First-principles data

PBEsol gives Zr$_2$N (#164) a V/N of 16.0 Å³/atom.
In the lab, ZnTe (P63mc) shows a volume of 27.59 Å³/atom (diffraction). BLYP predicts that hexagonal ZnTe (#186) has a V/N of 30.8 Å³/atom.
In the lab, unstrained Co2C (Pnnm) shows a volume of 9.38 Å³/atom (diffraction). MS-B86bl predicts that Co$_2$C (#58) (biaxially strained by -1.5% in the (001) plane) has a V/N of 8.7 Å³/atom.
LDA predicts that CsZnInF$_6$ (#149) has a V/N of 18.2 Å³/atom.
r²SCAN-L predicts that B2 RhAl (Pm-3m) (-3% biaxial strain in the (110) plane) has a V/N of 12.8 Å³/atom.
HSE06 predicts that HfNiGe (P63mc) has a V/N of 15.5 Å³/atom.
optB86b-vdW predicts that BiSeCl (#186) has a V/N of 29.7 Å³/atom.
r²SCAN+D3(BJ) predicts that CdCl$_2$ (#166) has a V/N of 24.8 Å³/atom.
PBEsol predicts that ordered InP$_{0.5}$As$_{0.5}$ (#122) has a V/N of 26.7 Å³/atom.
Experiment gives unstrained Ga2O3 (C2/m) a volume of 10.44 Å³/atom (273 K, diffraction). PBEsol gives beta-Ga2O3 (C2/m) (+3% biaxial strain in the (010) plane) a V/N of 11.0 Å³/atom.
rVV10 predicts that Hf$_2$TaNbS$_4$Se$_4$ (#12) has a V/N of 22.7 Å³/atom.
PBEsol gives RuNi$_3$Si$_8$ (#221) (biaxially strained by +0.8% in the (001) plane) a V/N of 13.5 Å³/atom.
r²SCAN predicts that InGa3N4 (Pmm2) (at 16 GPa) has a V/N of 11.5 Å³/atom.
PBEsol predicts that Au$_3$Ag (#187) has a V/N of 16.9 Å³/atom.
rVV10 predicts that TaPt$_2$S$_3$Se$_3$ (#8) has a V/N of 21.2 Å³/atom.
PBEsol gives In$_2$B$_2$P$_3$As (#160) a V/N of 18.2 Å³/atom.
In experiments on PbO (P4/nmm), the volume is 19.88 Å³/atom (300 K, diffraction). PET-OMAD-S (machine-learned potential) gives PbO (#87) a V/N of 22.4 Å³/atom.
r²SCAN+D3(BJ) gives HfTiSe$_2$Te$_2$ (#6) (biaxially strained by +1% in the (100) plane) a V/N of 26.7 Å³/atom.
SevenNet-0 (machine-learned potential) predicts that Li$_2$HgPbO$_4$ (#121) (remark: doubtful: it relaxed to a cell whose proportions differ from the given one's by over 8%) has a V/N of 14.4 Å³/atom.
MACE-MPA-0+D3(BJ) (machine-learned potential) gives Nb3VO10 (Pm) a V/N of 14.0 Å³/atom.
WC predicts that YCuOSe (#129) (pressurized to 5 GPa) has a V/N of 15.3 Å³/atom.
HSE12s predicts that ScMnFe4 (F-43m) has a V/N of 16.4 Å³/atom.
HSE06 predicts that Cd$_4$HgSeTe$_4$ (#82) has a V/N of 34.0 Å³/atom.
PET-MAD-S 1.6 (machine-learned potential) predicts that Cd$_2$ZnSeTe$_2$ (#119) has a V/N of 30.8 Å³/atom.
PBEsol gives MgCu$_3$ (#139) a V/N of 12.8 Å³/atom.
WC gives MgZr$_2$Au (#99) a V/N of 20.5 Å³/atom.
MACE-MPA-0 (machine-learned potential) gives CdGaSbS (#160) a V/N of 28.1 Å³/atom.
PET-MAD-S 1.6+D3(BJ) (machine-learned potential) predicts that BSiPN$_4$ (#146) (biaxially strained by +1.5% in the (10$\bar{1}$0) plane) has a V/N of 11.9 Å³/atom.
PET-MAD-S 1.6 (machine-learned potential) gives BaScO2F (P4/mmm) a V/N of 14.4 Å³/atom.
r²SCAN gives MoRu (#221) a V/N of 15.0 Å³/atom.
AM05 predicts that NaZrAsO$_5$ (#15) has a V/N of 13.8 Å³/atom.
r²SCAN predicts that Cu$_2$CdGeS$_2$Se$_2$ (#42) has a V/N of 21.4 Å³/atom.